Computed values

Formula  Symmetry  System  Method  Remark  Result  experiment
Ba2LaNbO6  C2/m  +2% uniaxial strain along [100]  HSE06  -  lattice constant a 10.71 Å; lattice constant b 6.059 Å; lattice constant c 6.170 Å; density 6.183 g/cm³; mean distance to the nearest neighbour 2.171 Å; shortest distance from La to its first shell of neighbours 2.376 Å  -
AgAuZrMg  F4̄3m  -  HSE06  -  elastic constant C44 59.86 GPa; Poisson's ratio (Hill average) 0.337; longitudinal speed of sound in a polycrystal 4.213 km/s; transverse speed of sound in a polycrystal 2.089 km/s; elastic Debye temperature 262.5 K  -
GaKH₂  Cmcm  -  LAK  -  theoretical smallest direct gap 1.568 eV  -
AgLaBa₂F₈  I4/mmm  -  r2SCAN  -  electron effective mass 0.66 m_e  -
Li2O  Fm-3m  -  PET-OMat-S (machine-learned potential)  -  volume 8.3 Å³/atom  volume = 8.18 Å³/atom (diffraction)
Ag₂PtNiO₄  P2/m  +3% uniaxial strain along [010], other dimensions held  PBEsol  -  lowest optical phonon at the zone centre (negative if imaginary) 13.89 cm⁻¹  -
SbPO₂F₆  P1̄  -  HSE06+D3(BJ)  -  bulk modulus 11 GPa  -
Ni₂NbTi₃  P4/mmm  -  BEEF-vdW  -  volume 15.0 Å³/atom  -
In2Ga4As3NSb2  P1  -  HSE06  doubtful: it includes the strain energy of another functional's geometry  energy of mixing from InGa2As2Sb and InGa2N2Sb in the Cm structure 15.48 meV/atom  -
Y₃Si₂N₃O₄  I4̄m2  on the lattice of La3Si2N3O4  HISS+SOC  -  theoretical band gap 3.10 eV  -
SnAl₄Sb  P4/mmm  -  PBEsol  -  density 4.248 g/cm³; mean distance to the nearest neighbour 2.845 Å; lattice constant a 3.955 Å; lattice constant c 8.710 Å; mean distance from the Al site to its 10 nearest neighbours 3.086 Å  -
SrPt₂GeAl  I4̄m2  -  PBEsol  -  formation energy -0.85 eV/atom  -
PbSnGe₄S₂Te₄  Cm  -  r2SCAN  doubtful  electron effective mass 0.23 m_e  -
CdBe7S5Se3  P3m1  -  PBEsol  -  theoretical band gap 1.73 eV  -
YCu2Ga2  I4/mmm  -  PBEsol  -  bulk modulus 105 GPa  -
Cd3Mg3S2Se4  P-3m1  -  PET-OMat-S (machine-learned potential)  -  elastic constant C44 34.85 GPa; Poisson's ratio (Hill average) 0.267; longitudinal speed of sound in a polycrystal 4.681 km/s; transverse speed of sound in a polycrystal 2.640 km/s; elastic Debye temperature 315.1 K  -
GaCo₂La  R3̄m  -  HSE06  without LO-TO splitting  highest zone-center phonon 245 cm-1  -
GaGeO₃  P3̄1m  -  PBEsol  -  elastic constant C33 171.6 GPa; elastic constant C44 35.38 GPa; Poisson's ratio (Hill average) 0.304; longitudinal speed of sound in a polycrystal 6.427 km/s; transverse speed of sound in a polycrystal 3.410 km/s; elastic Debye temperature 486.4 K  -
Al₅P₄As  Imm2  -  HSE06  -  theoretical band gap 2.15 eV  -
ZnAu₂SiTe₄  I4̄2m  -  r2SCAN+D3(BJ)  doubtful: it includes the strain energy of another functional's geometry  formation energy -0.11 eV/atom  -
Ga₃BP₄  R3m  -  GFN1-xTB (tight binding)  without LO-TO splitting  highest zone-center phonon 645 cm-1  -
TiNb3Al4  Pm  -  PET-OMAD-S (machine-learned potential)  -  volume 16.3 Å³/atom  -
CdBe2Zn2Se5  R3m  -  SevenNet-l3i5 (machine-learned potential)  -  formation energy -0.68 eV/atom  -
BaMg2As2  I4/mmm  -  HSE06  -  theoretical smallest direct gap 1.764 eV  -